DFT results

When neutral interstitial nitrogen in tetragonal ordered Ge0.5Si2.5N4 (space group I-4) (28 atoms/cell) is calculated with HSE06 hybrid DFT, the maximum atomic displacement in the host lattice is 0.813 angstrom. We ran HSE06 hybrid DFT on the tetragonal Co4Zn(110) surface (space group I4/m) (3.9 Å thick film) (remark: doubtful: the run may have ended in a false, metastable or unconverged electronic or spin state) and found that its workfunction is 4.14 eV. We ran r2SCAN meta-GGA on the orthorhombic ordered Sn0.5Si0.5O2(010) surface (space group Cmmm) (9.7 Å thick film) and found that its E_surf is 1.53 J/m². We ran DFT (PBEsol) on a neutral vacant iron site (6-fold site) in rhombohedral Ce4Fe3B6 (space group R-3m) (52 atoms/cell) and found that its electronic density of states near the Fermi level (within about 0.4 eV) is 1.212 states/eV per atom, its spin polarisation in the vicinity of the Fermi level is -2.56 %, its total spin moment per cell is 7.113 μ_B and its maximum site-projected spin moment is 2.483 μ_B. We ran MS-B86bl on the orthorhombic Ti2Al(100) surface (space group Pnma) (10.2 Å thick film) and found that its workfunction is 3.59 eV. We ran DFT (PBEsol) on a neutral vacant iron site in Na2NiFeF7 weberite (relative to the pure elements, supercell of 44 atoms) (remark: not the ground state; doubtful) and found that its formation energy is 5.76 eV. When monoclinic Ba2ZnO3 (space group C2/c) is calculated with LDA+U, the theoretical widest gap in the density of states around E_F is 3.111 eV and the theoretical highest occupied to lowest unoccupied eigenvalue gap is 3.111 eV. We ran DFT (PBEsol) on rhombohedral HgSrO2 (space group R-3m) and found that its m_h* (harmonic average over directions) is 1.208 m_e. We ran DFT-LDA on hafnium-site antimony in 1T-HfTe2 (space group P-3m1) (site fraction 1/9) (remark: doubtful: it includes the strain energy of another functional's geometry) and found that its ΔE_sub is 2.59 eV. We ran rVV10 on trigonal YInSe3 (space group P3m1) (remark: without LO-TO splitting) and found that its ω_max(Γ) is 227 cm⁻¹. When Sc6PtSe2 (space group P-62m) is calculated with DFT-LDA, the electronic density of states near the Fermi level (within about 0.4 eV) is 1.062 states/eV per atom. When titanium-site scandium in tetragonal TiS2 (space group I4_1/amd) (site fraction 1/8) is calculated with LDA+SOC, the ΔE_sub is -0.19 eV. When rhombohedral SrTiO3 (space group R3m) is calculated with DFT-LDA, the volume is 11.5 Å³/atom. Experiment gives SrTiO3 (Pm-3m) a volume of 11.85 Å³/atom (diffraction). When sulfur-site phosphorus (8-fold site) in hexagonal Rb6HgS4 (space group P6_3mc) (site fraction 1/16) is calculated with DD-RSH-CAM (remark: doubtful), the theoretical widest gap in the density of states around E_F is 2.501 eV. We ran r2SCAN meta-GGA on nitrogen-site sulfur (site 1 of 3) in triclinic ScHf5N5 (space group P-1) (site fraction 1/15) and found that its electronic density of states near the Fermi level (within about 0.4 eV) is 0.320 states/eV per atom. When orthorhombic Sr2Cu3S3O2 (space group Imm2) is calculated with DFT-LDA (remark: doubtful: the cell and its end members may not have kept one structure), the mixing energy relative to Sr2Cu3O5 and Sr2Cu3S5 in the Immm structure is 141.1 meV atom⁻¹. We ran HSE06 hybrid DFT on germanium-site gallium in triclinic Sr2GeAsSb (space group P-1) (site fraction 1/6) and found that its ΔE_sub is -0.32 eV. When the (100) surface of BeCN2 (space group I-4m2) (14.8 Å film) is calculated with DFT (PBEsol), the ionization potential is 6.11 eV. When Sc10BC (space group C2/m) is calculated with DFT (PBEsol), the average distance d_avg from C to the 6 nearest atoms is 2.250 angstrom and the average distance d_avg from B to the 6 nearest atoms is 2.353 angstrom. We ran r2SCAN meta-GGA on the monoclinic CsHgFCl2(010) surface (space group P2_1/m) (11.2 Å thick film) and found that its E_surf is 0.17 J/m². When orthorhombic CuGeNO (space group Pmc2_1) is calculated with SOGGA, the m_h* (harmonic average over directions) is 1.027 m_e. We ran DFT-LDA on Ta5Ru (space group Cmmm) and found that its theoretical band-gap energy is 0.00 eV. When the (10-10) surface of ScAuSn (space group P63mc) (3.9 Å film) is calculated with HSE06 hybrid DFT, the electronic density of states near the Fermi level (within about 0.2 eV) is 0.539 states/eV per atom. We ran DFT (PBEsol) on molybdenum-site manganese (next to 6 Ge and 4 Si) in monoclinic WMo2Ge3Si3 (space group Cm) (site fraction 1/6) and found that its ΔE_sub is 0.96 eV.